Cs2ZnGe3Se8 (P212121) by revPBE+D3 => lattice parameter along the a axis 7.565 Å, b-axis length 12.277 Å, unit cell dimension c 17.625 Å [measured: a = 7.576, b = 12.619, c = 17.654 Å (293 K, diffraction, on the paper's own axes)]
chalcopyrite ZnGeP2 (I-42d) by SCAN => isotropic modulus of rigidity 55.6 GPa, polycrystalline Young's modulus E 137 GPa, isotropic Poisson's ratio 0.233, C11 137 GPa, C12 59.3 GPa, C13 60.3 GPa
bismuth iron molybdate (C2/c) by r2SCAN => volume 13.8 Å³ per atom
spinel iron chromite by PBEsol => site-resolved spin magnetic moment of Fe 3.02 μ_B, site-resolved spin magnetic moment of Cr 2.27 μ_B
cubic lead fluoride by revPBE => bulk modulus K 59 GPa [measured: bulk modulus = 63 GPa (at 296 K, from adiabatic elastic data)]
chromium boride (Cr3B4) (Immm) by HSE06 => site-resolved spin magnetic moment of Cr 2.38 μ_B
beta-triniobium octabromide by r2SCANh => computed VBM–CBM gap 1.22 eV [measured: optical gap = 0.37 eV (layer-dimerized low-temperature phase, single crystal, FTIR transmission spectroscopy)]
YAH (yttrium orthoaluminate) by rVV10 => formation energy from the elements -3.45 eV/atom [measured: YAlO3 (perovskite, Pnma): formation enthalpy = -1813.4 kJ/mol (298 K)]
AlSb (F-43m) by HSE06 => bulk modulus K 56 GPa [measured: bulk modulus = 58 GPa (zincblende)]
chalcopyrite cadmium tin phosphide, on the r2SCAN+rVV10 structure by DD-RSH-CAM with spin-orbit coupling => computed VBM–CBM gap 1.21 eV [measured: band gap = 1.17 eV (chalcopyrite, 298 K, direct)]
intermetallic LaTi2Al20 (Fd-3m) by vdW-DF-cx => volume 17.2 Å³ per atom [measured: volume = 17.52 Å³/atom (298 K, diffraction)]
cubic spinel zinc gallate by vdW-DF-cx => lattice parameter along the a axis 8.366 Å [measured: a = 8.37 Å (spinel)]
barium vanadium oxide (BaV6O11) (P63/mmc) by BLYP => isotropic modulus of rigidity 86.3 GPa, polycrystalline Young's modulus E 222 GPa, isotropic Poisson's ratio 0.284, C11 317 GPa, C12 138 GPa, C13 103 GPa
intermetallic NbAu2 (P6/mmm) by r2SCAN => formation energy from the elements -0.16 eV/atom
arcanite (potassium sulfate) by vdW-DF-cx => formation energy from the elements -1.97 eV/atom [measured: formation enthalpy = -1438 kJ/mol]
MgCu2-type CePt2 by BLYP => net magnetization 0.32 Bohr magnetons per atom
bismuthinite (bismuth sulfide) (Pnma) by B3LYP => high-frequency relative permittivity 8.19 [measured: electronic permittivity = 10.9 (orthorhombic)]
L12 YPt3 (Pm-3m) by revPBE => formation energy from the elements -0.98 eV/atom [measured: formation enthalpy = -348 kJ/mol (give or take 0.021, by direct synthesis calorimetry)]
cobalt diphosphide (P21/c) by r2SCAN+rVV10 => crystal cohesive energy 4.57 eV/atom
tetragonal potassium superoxide by SCAN => site-resolved spin magnetic moment of O 0.34 μ_B
B6O (R-3m) by PBE+D3 => volume 7.2 Å³ per atom [measured: volume = 7.37 Å³/atom (diffraction)]
dimorphite (tetraarsenic trisulfide) by optB88-vdW => isotropic modulus of rigidity 5.22 GPa, polycrystalline Young's modulus E 13.5 GPa, isotropic Poisson's ratio 0.290, C11 18.3 GPa, C12 8.4 GPa, C13 7.7 GPa
Na2Ti2As2O (I4/mmm) by rVV10 => site-resolved spin magnetic moment of Ti 0.14 μ_B
rock-salt potassium chloride (Fm-3m) by PBE0 => bulk modulus K 17 GPa [measured: bulk modulus = 17.35 GPa (NaCl structure, ultrasonic)]